DFT results

crystal & symmetry & system & lab value & theory & remark & calculated electronic band gap [eV] \\
\hline
trigonal ordered Mo$_{0.5}$W$_{0.5}$S$_{0.5}$Se$_{1.5}$ & P3m1, No. 156 & 1 + 1 superlattice & - & HSE03 & - & 1.04 \\
CaCoO2 & P4/mmm & - & - & BLYP & - & 0.00 \\
SrTiO3 & P4mm & - & SrTiO3 (Pm-3m): band gap 3.2 eV (298 K) & GW (G0W0 from PBE) & doubtful: the step to a band edge, which was taken from another method's bands, may not hold here & 3.36 \\
orthorhombic W2NbTaC2N2 & Pmm2 & 1 + 1 superlattice & - & r²SCAN & - & 0.00 \\
PtSSe & - & sheet, two layers, parallel, Se over Se & - & HSE06 & - & 0.92 \\
cubic CsPbF$_3$ & - & - & - & AM05 & - & 2.96 \\
tetragonal lithium silver bismuth antimonide (Li$_4$Ag$_2$BiSb) & P$\bar{4}$m2, No. 115 & 2 + 2 superlattice & - & GGA-PBE & - & 0.00 \\
trigonal ordered Mo$_{0.5}$W$_{0.5}$S$_{1.5}$Se$_{0.5}$ & P3m1, No. 156 & 1 + 1 superlattice & - & SCAN & - & 0.75 \\
MgZnPI & Pm & 1 + 1 superlattice & - & WC & - & 0.82 \\
rhombohedral ordered Cd$_{0.5}$Hg$_{0.5}$S$_{0.5}$Se$_{0.5}$ & R3m, No. 160 & - & - & PBEsol+D3(BJ) & - & 0.00 \\
BaSrCl4 & P4/mmm & 1 + 1 superlattice & - & HSE06 & - & 6.36 \\
trigonal WSeS & P3m1, No. 156 & 3 + 3 superlattice & WSeS (R3m): optical gap 1.77 eV (film, 1 layer, 295 K, micro-photoluminescence peak) & HSE06@PBE & - & 1.26 \\